Calculated properties

In experiments on unstrained ZnV2O4 (I41/amd), the ordered moment is 0.65 μB (for V, 1.8 K, neutron powder diffraction). At the DFT-LDA level, ZnV2O4 [I41/amd] (+2.4% uniaxial strain along [110], other dimensions held) shows an electronic DOS in a window of about ±0.4 eV centered on the Fermi energy of 0.707 states/eV per atom and a maximum local spin moment of 1.485 μ_B.
At the PBE+D3(BJ) level, MoSeTe [P-3m1, no. 164] (biaxial ε_∥ = +3%, (0001) plane) shows a theoretical electronic band gap of 0.26 eV.
According to vdW-DF-cx, SnGe2SiO8 [Cmm2] (remark: doubtful: it includes the strain energy of another functional's geometry) has an enthalpy of formation of -1.86 eV atom⁻¹.
According to DFT (PBEsol), SnCO4 [Cc] (+2% biaxial strain in the (001) plane) has a length of lattice vector a of 8.123 Å, a b lattice parameter of 5.002 Å, a length of lattice vector c of 7.653 Å, a ρ of 4.384 g/cm3, an average nearest-neighbor distance of 1.487 Å and a minimum distance from C to its nearest neighbors of 1.367 Å.
At the DFT (PBE) level, CrFe12Si3 [Pm-3m, no. 221] shows a maximum local spin moment of 2.600 μ_B.
According to MACE-MPA-0 (machine-learned potential), Co3Ni4Cu [P3m1, no. 156] (ε_biax = -3% in the (10-10) plane, all other strains zero) has a strain energy E_s of 30.57 meV per atom and a ⟨σ_∥⟩ (tension positive) of -16.16 GPa.
According to SevenNet-0 (machine-learned potential), MgHg2S2Se [P3m1, no. 156] has a lowest optical phonon frequency at Γ (imaginary shown as negative) of 15.37 cm⁻¹.
As measured, ZnSiP2 (I-42d) has a band gap of 2.15 eV (chalcopyrite, single crystal, 77 K, pseudodirect, lowest of three valence bands, polarized optical absorption). At the WC level, chalcopyrite zinc silicon diphosphide [I-42d, no. 122] shows a theoretical electronic band gap of 1.17 eV.
According to DFT-LDA, HfSi5N8 [Pm, no. 6] has an enthalpy of formation of -1.41 eV atom⁻¹.
At the RPBE level, Y6InAlN8 [C2/m] (remark: doubtful: it includes the strain energy of another functional's geometry) shows an enthalpy of formation of -1.34 eV atom⁻¹.
According to r2SCAN meta-GGA, Sn2CTe6 [C222] has a mean atomic volume of 43.8 Å³ per atom.
According to DFT (PBE), ordered Hf0.5Zr0.5Se2 [R-3m, no. 166] (remark: doubtful: it includes the strain energy of another functional's geometry) has an enthalpy of formation of -1.01 eV atom⁻¹.
At the rigid-ion Morse (force field) level, Ba2ZrTiO6 [P4/mmm, no. 123] (uniaxial strain ∥ [001]: +1.6%) shows a strain energy E_s of 2.611 meV per atom and an axial stress under uniaxial loading (tensile positive) of 3.701 GPa.
According to DFT (PBEsol), SrCaO2 [P-6m2] has a CBM effective mass of 0.74 mₑ.
According to RPBE, YLuO3 [P-3m1, no. 164] (using the LaLuO3 cell parameters) (remark: doubtful) has a CBM effective mass of 0.42 mₑ.
At the rev-vdW-DF2 level, AlB5As6 [Pm, no. 6] (biaxial ε_∥ = +2%, (100) plane) shows a strain energy E_s of 10.10 meV per atom and a ⟨σ_∥⟩ (tension positive) of 5.119 GPa.
According to SCAN, Ge4Se3Te [Pm] (-2.4% biaxial strain in the (001) plane) has a theoretical electronic band gap of 0.18 eV.
Experiment gives YTaO4 (P2/c) a volume of 12.22 Å³/atom (diffraction). At the DFT (PBEsol) level, YTaO4 (yttrium orthotantalate) [P-4m2, no. 115] shows a mean atomic volume of 11.2 Å³ per atom.
In the lab, ThCu2 (P6/mmm) shows a volume of 19.29 Å³/atom (diffraction). According to DFT-LDA, ThCu2 [P6/mmm] has a mean atomic volume of 18.0 Å³ per atom.
According to r2SCAN meta-GGA, LaPt3Ga2 [P6/mmm] (+1% biaxial strain in the (0001) plane) has a (0001) out-of-plane strain of -0.698 %.
According to PET-OMAD-S (machine-learned potential), ordered Sn0.2Si0.8C [P3m1, no. 156] has an elastic tensor component C44 of 115.9 GPa.
In experiments on Ag2Se (P212121), the volume is 19.86 Å³/atom (290 K, diffraction). At the DFT (PBEsol) level, Ag2Se (disilver selenide) [Fm-3m, no. 225] shows a mean atomic volume of 20.8 Å³ per atom.
According to DFT (PBE), HCdSeCl [P6_3mc, no. 186] has a ρ of 3.858 g/cm3, an average nearest-neighbor distance of 2.142 Å, a length of lattice vector a of 4.260 Å, a length of lattice vector c of 12.48 Å and a mean radius of the first coordination shell around the selenium site of 1.483 Å.
According to DFT-LDA, Ga3Al3AsP5 [P1, no. 1] (at 1 GPa) has a CBM effective mass of 0.41 mₑ.
According to PET-OMAD-S+D3(BJ) (machine-learned potential), ordered WS1.75Te0.25 [P3m1, no. 156] (remark: without LO-TO splitting) has a highest-frequency Γ mode without LO–TO splitting of 432 cm⁻¹.
According to DFT-LDA, NbAsF [Cmmm, no. 65] (remark: doubtful: it includes the strain energy of another functional's geometry) has an enthalpy of formation of -1.25 eV atom⁻¹.
According to BLYP+D3, Mg2Zn2S3Se [P3m1] (+2.4% biaxial strain in the (10-10) plane) has a theoretical minimum direct energy gap of 1.841 eV.
As measured, TiO2 (rutile, P42/mnm) has a highest zone-centre phonon of 826 cm⁻¹ (Raman). According to DFT-LDA, TiO2 (titanium(IV) oxide) [P3_221, no. 154] (remark: without LO-TO splitting) has a highest-frequency Γ mode without LO–TO splitting of 998 cm⁻¹.
According to r2SCAN meta-GGA, TiSiO4 [P-3m1] (at 8 GPa) has a length of lattice vector a of 5.286 Å, a length of lattice vector c of 9.408 Å, a ρ of 2.041 g/cm3, an average nearest-neighbor distance of 1.657 Å, a minimum distance from Ti to its nearest neighbors of 1.743 Å and a longest Ti bond length in the first coordination shell of 1.788 Å.
At the DFT (PBE) level, Hg2Be2S3Se [P3m1, no. 156] shows a bulk elastic modulus of 60 GPa.
According to TPSS, IrHf2VO8 [Cmm2] (on the lattice of IrHf2NbO8) has a theoretical electronic band gap of 0.26 eV.
At the DFT (PBEsol) level, ordered Ge2.5Si0.5N4 [I-4, no. 82] (biaxial ε_∥ = -0.5%, (001) plane) shows a strain energy E_s of 0.516 meV per atom and a ⟨σ_∥⟩ (tension positive) of -1.199 GPa.